r²SCAN run on ThCu₂Sn₂ (P4/nmm, tetragonal), +2% biaxial strain in the (001) plane (remark: doubtful) finished: density of states within about 0.2 eV of the Fermi level = 0.317 states/eV per atom
PBEsol run on GdCoNi₄ (Cmmm, orthorhombic), +1% uniaxial strain along [100] finished: density of states within about 0.2 eV of the Fermi level = 1.207 states/eV per atom, spin polarisation near the Fermi level = -53.91 %, largest spin moment on one atom = 6.718 μB, energy relative to the unstrained cell = 0.742 meV/atom, uniaxial stress, positive in tension = 1.769 GPa
LAK run on TaHfSe4 (P-6m2), on the lattice of TaMoSe4 finished: density of states within about 0.2 eV of the Fermi level = 0.409 states/eV per atom
TPSS run on Pb2SnNbO6 (P4/mmm) finished: density of states within about 0.2 eV of the Fermi level = 0.355 states/eV per atom
PBE run on PtNiGeSi (Pm, monoclinic), -0.75% uniaxial strain along [010] finished: density of states within about 0.2 eV of the Fermi level = 0.324 states/eV per atom, energy relative to the unstrained cell = 0.224 meV/atom, uniaxial stress, positive in tension = -0.435 GPa
optB88-vdW run on TiPtSe4 (P2/m), on the lattice of ZrPtSe4 (remark: doubtful) finished: density of states within about 0.2 eV of the Fermi level = 0.239 states/eV per atom
AM05 run on SiSn (I-4m2) finished: density of states within about 0.2 eV of the Fermi level = 0.400 states/eV per atom, mean Fermi velocity = 12.65 10⁵ m/s
LDA run on IrCuAl₂ (P4/mmm, tetragonal) finished: density of states within about 0.2 eV of the Fermi level = 0.364 states/eV per atom, mean Fermi velocity = 6.932 10⁵ m/s
WC run on WP (P6̄m2, hexagonal), at 2.5 GPa finished: density of states within about 0.2 eV of the Fermi level = 0.371 states/eV per atom, mean Fermi velocity = 6.974 10⁵ m/s
vdW-DF-C09 run on VNbO₄ (Cmmm, orthorhombic) finished: density of states within about 0.2 eV of the Fermi level = 0.588 states/eV per atom, spin polarisation near the Fermi level = 83.81 %, largest spin moment on one atom = 1.562 μB
PBEsol run on fluorite-type LaH₂ (Fm3̄m, cubic), started as I4/mmm finished: density of states within about 0.2 eV of the Fermi level = 0.314 states/eV per atom, mean Fermi velocity = 5.126 10⁵ m/s, energy relative to the fluorite structure = 1.02 meV/atom
LDA run on L10 FePd finished: density of states within about 0.2 eV of the Fermi level = 0.722 states/eV per atom, mean Fermi velocity = 4.476 10⁵ m/s, spin polarisation near the Fermi level = -63.21 %, largest spin moment on one atom = 2.916 μB [observed: ordered moment = 3.01 μB (for Fe, extrapolated from room temperature to 0 K, by neutron diffraction)]